We ran r2SCAN meta-GGA on B4 Nb2 Zr1 in #71 and found that its shear elastic modulus is 218 GPa and its Young's modulus is 512 GPa.
We ran r²SCAN+D4 on As2 Bi2 Se3 Y2 in #164 and found that its shear elastic modulus is 25 GPa and its Young's modulus is 61 GPa.
When lead selenohypodiphosphate in #14 is calculated with r²SCAN+rVV10, the shear elastic modulus is 16 GPa and the Young's modulus is 41 GPa.
We ran r2SCAN meta-GGA on Hf3 Sn2 in #127 and found that its shear elastic modulus is 67 GPa and its Young's modulus is 170 GPa.
When Bi2 Co1 Fe1 O6 in #146 is calculated with r2SCAN meta-GGA, the shear elastic modulus is 61 GPa and the Young's modulus is 158 GPa.
We ran r2SCAN meta-GGA on Na1 O6 Si2 Tb1 in #2 and found that its shear elastic modulus is 46 GPa and its Young's modulus is 115 GPa.
We ran r2SCAN meta-GGA on In1 Mo6 Rb1 Se6 in #174 and found that its shear elastic modulus is 19 GPa and its Young's modulus is 49 GPa.
We ran r2SCAN meta-GGA on Ge4 Hf1 Ni15 in #123 and found that its shear elastic modulus is 96 GPa and its Young's modulus is 249 GPa.
When Na5 Sn2 in #166 is calculated with r2SCAN meta-GGA, the shear elastic modulus is 12 GPa and the Young's modulus is 29 GPa.
We ran r²SCAN+rVV10 on monoclinic zinc diarsenide and found that its shear elastic modulus is 35 GPa and its Young's modulus is 88 GPa.
We ran r2SCAN meta-GGA on Pd1 Sn1 Tb1 in #189 and found that its shear elastic modulus is 49 GPa and its Young's modulus is 127 GPa.
When TiTa5C6 in C2/m is calculated with r2SCAN meta-GGA, the shear elastic modulus is 230 GPa and the Young's modulus is 560 GPa. Experimentally, TiTa5C6 (alloy, Fm-3m) has a Young's modulus of 544 GPa.
When Zn2GeTe4 in I-42m is calculated with r²SCAN+rVV10, the shear elastic modulus is 20 GPa and the Young's modulus is 50 GPa.
We ran r2SCAN meta-GGA on SrIr4In2Ge4 in I-42m and found that its shear elastic modulus is 84 GPa and its Young's modulus is 212 GPa.
When Hf1 N4 Ti4 in #87 is calculated with r²SCAN+rVV10, the shear elastic modulus is 142 GPa and the Young's modulus is 360 GPa.
We ran r²SCAN+rVV10 on As2 La1 Li3 in #164 and found that its shear elastic modulus is 43 GPa and its Young's modulus is 103 GPa.
We ran r²SCAN+rVV10 on Nb3Ir in Pm-3n and found that its shear elastic modulus is 114 GPa and its Young's modulus is 294 GPa.
We ran r2SCAN meta-GGA on Ag8 F28 Sc4 V1 Zn3 in #2 and found that its shear elastic modulus is 22 GPa and its Young's modulus is 58 GPa.
We ran r2SCAN meta-GGA on Ni1 Ti8 Zn3 in #123 and found that its shear elastic modulus is 58 GPa and its Young's modulus is 152 GPa.
When Ba1 O8 Ru2 in #12 is calculated with r2SCAN meta-GGA, the shear elastic modulus is 12 GPa and the Young's modulus is 31 GPa.
When Al1 La2 Te1 in #63 is calculated with r2SCAN meta-GGA, the shear elastic modulus is 29 GPa and the Young's modulus is 75 GPa.
When Al1 Fe1 Ga4 in #140 is calculated with r2SCAN meta-GGA, the shear elastic modulus is 51 GPa and the Young's modulus is 129 GPa.
When B2 Pt13 in #2 is calculated with DFT-LDA, the shear elastic modulus is 59 GPa and the Young's modulus is 163 GPa.
When Bi2 Sb1 Te1 in #166 is calculated with r2SCAN meta-GGA, the shear elastic modulus is 12 GPa and the Young's modulus is 33 GPa.
When Mg3 O12 V4 Y1 in #1 is calculated with r2SCAN meta-GGA, the shear elastic modulus is 95 GPa and the Young's modulus is 247 GPa.
We ran r2SCAN meta-GGA on Pa1 Rh2 Y1 in #11 and found that its shear elastic modulus is 24 GPa and its Young's modulus is 68 GPa.
We ran r2SCAN meta-GGA on Os1 Si1 Zr1 in #62 and found that its shear elastic modulus is 110 GPa and its Young's modulus is 283 GPa.
When Cd1 Gd1 Pd1 in #189 is calculated with r2SCAN meta-GGA, the shear elastic modulus is 27 GPa and the Young's modulus is 72 GPa.
We ran r²SCAN+rVV10 on Hf6 N5 in #12 and found that its shear elastic modulus is 139 GPa and its Young's modulus is 353 GPa.
We ran r2SCAN meta-GGA on Al3 Co1 Hf2 in #166 and found that its shear elastic modulus is 104 GPa and its Young's modulus is 249 GPa.
We ran r2SCAN meta-GGA on Gd1 I6 K2 Tl1 in #14 and found that its shear elastic modulus is 4 GPa and its Young's modulus is 12 GPa.
We ran r²SCAN+U on Cr1 Fe1 O6 Y2 in #14 and found that its shear elastic modulus is 98 GPa and its Young's modulus is 253 GPa.